Compound	Space group	Theory	Volume [A^3/atom]	observed
Ca₂SnS₃	P3̄m1	PET-MAD-S 1.6 (machine-learned potential)	24	-
LiHg2BSe4	I-4	PET-MAD-S 1.6 (machine-learned potential)	23	-
LaNi₂Ge₂	I4/mmm	SevenNet-0 (machine-learned potential)	18	-
In₂B₃P₄As	R3m	hybrid DFT (HSE06)	16	-
EuBi2O4I	P4/mmm	MACE-MPA-0 (machine-learned potential)	19	volume 18.52 Å³/atom (diffraction)
La₃Zn₂Ga	P4/mmm	DFT (r2SCAN)	27	-
HfTiAuCu	P4mm	SevenNet-0 (machine-learned potential)	17	-
Ba₂Nb₂O₇	C2/m	DFT (r2SCAN)	20	-